Calculated properties

1. MgTa2O6 in P4_2/mnm: r2SCAN meta-GGA bulk elastic modulus 194 GPa [observed: bulk modulus 205.8 GPa (powder, high-pressure synchrotron X-ray diffraction)]